{"compound": "CdCl4Pb", "space_group": "P2/m, no. 10", "method": "rev-vdW-DF2", "density [g/cm³]": 4.608, "mean distance to the nearest neighbour [Å]": 2.715, "lattice constant a [Å]": 5.743, "lattice constant b [Å]": 4.026, "lattice constant c [Å]": 7.194, "β of the conventional cell [°]": 91.57}
{"compound": "chalcopyrite InLiSe2", "experimental value": "a = 5.807, c = 11.81 Å (powder); InLiSe2 (orthorhombic, Pna21): density 4.47 g/cm³", "method": "PBEsol", "density [g/cm³]": 4.492, "mean distance to the nearest neighbour [Å]": 2.545, "lattice constant a [Å]": 5.950, "lattice constant c [Å]": 11.68, "mean distance from the Li site to its 4 nearest neighbours [Å]": 2.529}
{"compound": "Ga6InP2Sb5", "space_group": "R3m, no. 160", "method": "PBEsol", "density [g/cm³]": 5.312, "mean distance to the nearest neighbour [Å]": 2.544, "lattice constant a [Å]": 4.229, "lattice constant c [Å]": 72.88, "mean distance from the P site to its 4 nearest neighbours [Å]": 2.485}
{"compound": "FHg", "space_group": "P63mc, no. 186", "experimental value": "FHg (I4/mmm): density 8.73 g/cm³", "method": "r2SCAN+D3(BJ)", "density [g/cm³]": 10.63, "mean distance to the nearest neighbour [Å]": 2.421, "lattice constant a [Å]": 3.108, "lattice constant c [Å]": 8.197, "shortest distance from Hg to another atom [Å]": 2.421}
{"compound": "AsLi3", "space_group": "P63/mmc, no. 194", "experimental value": "density 2.42 g/cm³ (hexagonal, calculated from crystal structure), a = 4.39, c = 7.81 Å (Na3As type)", "method": "PBEsol", "density [g/cm³]": 2.533, "mean distance to the nearest neighbour [Å]": 2.527, "lattice constant a [Å]": 4.330, "lattice constant c [Å]": 7.731, "mean distance from the As site to its 11 nearest neighbours [Å]": 2.684}
{"compound": "C2HfZr", "space_group": "Imma, no. 74", "method": "PBEsol", "density [g/cm³]": 9.771, "mean distance to the nearest neighbour [Å]": 2.314, "lattice constant a [Å]": 6.561, "lattice constant b [Å]": 9.278, "lattice constant c [Å]": 6.560}
{"compound": "AlGaP2", "space_group": "Pmc21, no. 26", "method": "LDA", "density [g/cm³]": 3.322, "mean distance to the nearest neighbour [Å]": 2.339, "lattice constant a [Å]": 3.819, "lattice constant b [Å]": 6.607, "lattice constant c [Å]": 6.286, "mean distance from the P site to its 4 nearest neighbours [Å]": 2.344}
{"compound": "CNb2Si", "space_group": "R-3m, no. 166", "method": "PBE", "density [g/cm³]": 6.576, "mean distance to the nearest neighbour [Å]": 2.331, "lattice constant a [Å]": 3.178, "lattice constant c [Å]": 19.57, "mean distance from the Nb site to its 3 nearest neighbours [Å]": 2.184}
{"compound": "IrPdSi", "space_group": "P-62m, no. 189", "method": "LDA", "density [g/cm³]": 13.21, "mean distance to the nearest neighbour [Å]": 2.394, "lattice constant a [Å]": 6.230, "lattice constant c [Å]": 3.665, "mean distance from the Ir site to its 4 nearest neighbours [Å]": 2.392}
{"compound": "B27 BFe", "experimental value": "density 6.71 g/cm³ (X-ray density), a = 5.51, b = 2.95, c = 4.06 Å (powder, room-temperature XRD, on the paper's own axes)", "method": "PBEsol", "density [g/cm³]": 7.087, "mean distance to the nearest neighbour [Å]": 1.958, "lattice constant a [Å]": 5.350, "lattice constant b [Å]": 2.942, "lattice constant c [Å]": 3.969, "mean distance from the Fe site to its 7 nearest neighbours [Å]": 2.128}
{"compound": "CdSnTe2", "space_group": "P4mm", "method": "r2SCAN+rVV10", "density [g/cm³]": 6.161, "mean distance to the nearest neighbour [Å]": 2.929, "lattice constant a [Å]": 5.592, "lattice constant c [Å]": 4.191, "mean distance from the Te site to its 4 nearest neighbours [Å]": 2.997}
{"compound": "CoPtAl2", "space_group": "Imm2", "method": "PBE", "density [g/cm³]": 9.678, "mean distance to the nearest neighbour [Å]": 2.524, "lattice constant a [Å]": 4.001, "lattice constant b [Å]": 6.605, "lattice constant c [Å]": 12.00, "mean distance from the Pt site to its first shell of neighbours [Å]": 2.702}
{"compound": "BCNb4O2", "space_group": "P-3m1, no. 164", "method": "PBEsol", "density [g/cm³]": 7.754, "mean distance to the nearest neighbour [Å]": 2.202, "lattice constant a [Å]": 3.137, "lattice constant c [Å]": 10.71, "mean distance from the O site to its 6 nearest neighbours [Å]": 2.359}
{"compound": "CNTiZr", "space_group": "R3m, no. 160", "method": "r²SCAN", "density [g/cm³]": 6.100, "mean distance to the nearest neighbour [Å]": 2.214, "lattice constant a [Å]": 3.170, "lattice constant c [Å]": 15.49, "mean distance from the Ti site to its 6 nearest neighbours [Å]": 2.197}
{"compound": "Cl2Mg", "space_group": "P-4m2, no. 115", "experimental value": "Cl2Mg (R-3m): density 2.3 g/cm³ (298 K)", "method": "PBE+D3(BJ)", "density [g/cm³]": 2.014, "mean distance to the nearest neighbour [Å]": 2.352, "lattice constant a [Å]": 3.851, "lattice constant c [Å]": 5.293, "shortest distance from Mg to another atom [Å]": 2.352}
{"compound": "AgRu", "space_group": "Ama2, no. 40", "method": "PBEsol", "density [g/cm³]": 11.48, "mean distance to the nearest neighbour [Å]": 2.610, "lattice constant a [Å]": 4.348, "lattice constant b [Å]": 9.433, "lattice constant c [Å]": 5.895}
{"compound": "MoRu", "space_group": "P4/mmm, no. 123", "method": "PBEsol", "density [g/cm³]": 11.40, "mean distance to the nearest neighbour [Å]": 2.719, "lattice constant a [Å]": 2.744, "lattice constant c [Å]": 3.810, "mean distance from the Ru site to its 12 nearest neighbours [Å]": 2.727}
{"compound": "GeHfO4", "space_group": "P21/m, no. 11", "method": "PBE", "density [g/cm³]": 7.430, "mean distance to the nearest neighbour [Å]": 1.873, "lattice constant a [Å]": 5.861, "lattice constant b [Å]": 3.695, "lattice constant c [Å]": 7.003, "β of the conventional cell [°]": 111.8}
{"compound": "CaHgF4", "space_group": "Cmmm", "method": "PBEsol", "density [g/cm³]": 5.385, "mean distance to the nearest neighbour [Å]": 2.258, "lattice constant a [Å]": 7.296, "lattice constant b [Å]": 7.396, "lattice constant c [Å]": 3.620, "mean distance from the Hg site to its 6 nearest neighbours [Å]": 2.309}
{"compound": "h-GaTe", "experimental value": "a = 4.02, c = 16.71 Å (hexagonal, layered); GaTe (monoclinic, C2/m): density 5.44 g/cm³", "method": "r2SCAN+D3(BJ)", "density [g/cm³]": 5.389, "mean distance to the nearest neighbour [Å]": 2.545, "lattice constant a [Å]": 4.068, "lattice constant c [Å]": 16.97, "mean distance from the Te site to its 3 nearest neighbours [Å]": 2.664}
{"compound": "SnSc2Te4", "space_group": "I-4m2", "method": "r²SCAN", "density [g/cm³]": 5.455, "mean distance to the nearest neighbour [Å]": 2.911, "lattice constant a [Å]": 6.042, "lattice constant c [Å]": 11.99, "mean distance from the Sc site to its 6 nearest neighbours [Å]": 2.979}
{"compound": "CoCuPt2", "space_group": "P2/m, no. 10", "method": "PBEsol", "density [g/cm³]": 16.04, "mean distance to the nearest neighbour [Å]": 2.617, "lattice constant a [Å]": 4.528, "lattice constant b [Å]": 2.676, "lattice constant c [Å]": 4.687, "β of the conventional cell [°]": 110.8}
{"compound": "rock-salt AgF", "space_group": "Fm-3m, no. 225", "experimental value": "density 7.076 g/cm³ (rock salt (B1)), a = 4.92 Å (rocksalt, 298 K)", "method": "PBE", "density [g/cm³]": 6.686, "mean distance to the nearest neighbour [Å]": 2.507, "lattice constant a [Å]": 5.014, "mean distance from the Ag site to its 6 nearest neighbours [Å]": 2.507}
{"compound": "fcc Ti", "experimental value": "Ti (fcc, Fm-3m): a = 4.02 Å (film, nanostructure, nanocrystalline, initial growth stage, ion-beam sputtered); Ti (phase not stated): density 4510 kg/m³ (100 K)", "method": "PBE", "density [g/cm³]": 4.599, "mean distance to the nearest neighbour [Å]": 2.902, "lattice constant a [Å]": 4.104, "mean distance from the Ti site to its 12 nearest neighbours [Å]": 2.902}
{"compound": "TeZn", "space_group": "P63mc, no. 186", "experimental value": "TeZn (F-43m): density 5.65 g/cm³", "method": "PBE", "density [g/cm³]": 5.426, "mean distance to the nearest neighbour [Å]": 2.674, "lattice constant a [Å]": 4.373, "lattice constant c [Å]": 35.67, "mean distance from the Te site to its 4 nearest neighbours [Å]": 2.677}
{"compound": "HfSi2", "space_group": "Fm-3m, no. 225", "experimental value": "HfSi2 (Cmcm): density 7.981 g/cm³ (X-ray)", "method": "PBEsol", "density [g/cm³]": 6.576, "mean distance to the nearest neighbour [Å]": 2.680, "lattice constant a [Å]": 6.189, "shortest distance from Hf to another atom [Å]": 2.680}
{"compound": "AgRbSe", "space_group": "F-43m, no. 216", "method": "r²SCAN", "density [g/cm³]": 4.814, "mean distance to the nearest neighbour [Å]": 3.125, "lattice constant a [Å]": 7.216, "mean distance from the Ag site to its 4 nearest neighbours [Å]": 3.125}
{"compound": "Cu2TiWO6", "space_group": "R3", "method": "PBE", "density [g/cm³]": 6.981, "mean distance to the nearest neighbour [Å]": 1.917, "lattice constant a [Å]": 5.163, "lattice constant c [Å]": 14.06, "mean distance from the Cu site to its 6 nearest neighbours [Å]": 2.381}
{"compound": "B1 PbSe", "system": "+1.6% axial strain in the [110] direction", "experimental value": "unstrained PbSe (clausthalite, Fm-3m): density 8.1 g/cm³ (288 K)", "method": "PBEsol", "density [g/cm³]": 8.313, "mean distance to the nearest neighbour [Å]": 3.050, "shortest distance from Se to its first shell of neighbours [Å]": 3.050, "longest distance from Se to its first shell of neighbours [Å]": 3.062, "mean transverse strain [%]": -0.515}
{"compound": "NTa2", "space_group": "I41/amd, no. 141", "experimental value": "NTa2 (P63/mmc): density 15.6 g/cm³ (300 K, bulk material)", "method": "LDA", "density [g/cm³]": 16.27, "mean distance to the nearest neighbour [Å]": 2.135, "lattice constant a [Å]": 4.354, "lattice constant c [Å]": 8.093, "mean distance from the Ta site to its 3 nearest neighbours [Å]": 2.165}
{"compound": "InSbTe2", "space_group": "I4/mcm, no. 140", "method": "PBEsol", "density [g/cm³]": 6.807, "mean distance to the nearest neighbour [Å]": 3.093, "lattice constant a [Å]": 7.970, "lattice constant c [Å]": 7.553, "mean distance from the Sb site to its 4 nearest neighbours [Å]": 2.980}
{"compound": "HfO2", "space_group": "I4/m, no. 87", "experimental value": "HfO2 (phase not stated): density 10.2 g/cm³", "method": "PBEsol", "density [g/cm³]": 8.301, "mean distance to the nearest neighbour [Å]": 1.977, "lattice constant a [Å]": 9.207, "lattice constant c [Å]": 3.974, "mean distance from the Hf site to its 5 nearest neighbours [Å]": 2.050}